crystal & space group & system & experiment & theory & remark & result \\
\hline
YRhPt & Imma & - & - & MACE-MPA-0 (machine-learned potential) & - & lowest zone-center optical phonon frequency (negative if imaginary) 53.95 cm⁻¹ \\
PdNiAuSn & I$\bar{4}$m2, #119 & - & - & revTPSS & doubtful: it includes the strain energy of another functional's geometry & formation energy -0.30 eV/atom \\
rhombohedral perovskite KNbO$_{3}$ & - & +2% biaxial strain in the (11-20) plane, other dimensions held & unstrained KNbO3 (R3m): highest zone-centre phonon 600 cm⁻¹ (A1(TO) frequency) & DFT-r2SCAN & without LO-TO splitting & top zone-centre optical mode 615 cm⁻¹ \\
AgBeAs & P6$_{3}$/mmc, #194 & - & - & DFT-PBEsol & - & lowest zone-center optical phonon frequency (negative if imaginary) -47.24 cm⁻¹ \\
zinc blende InN & - & +1.2% uniaxial strain along [111] & unstrained InN (P63mc): volume 15.39 Å³/atom (diffraction) & r2SCAN+D4 & - & volume per atom 15.6 Å³/atom \\
Ti$_{3}$Zn$_{2}$Al & P4/mmm, #123 & - & - & SevenNet-0 (machine-learned potential) & without LO-TO splitting & top zone-centre optical mode 310 cm⁻¹ \\
ordered KGa$_{0.5}$In$_{0.5}$O$_{2}$ & P2/m, #10 & - & - & HISS+SOC & - & volume per atom 13.0 Å³/atom \\
BeZnCd$_{4}$Te$_{6}$ & Cm, #8 & - & - & r2SCAN+SOC & - & formation energy -0.53 eV/atom \\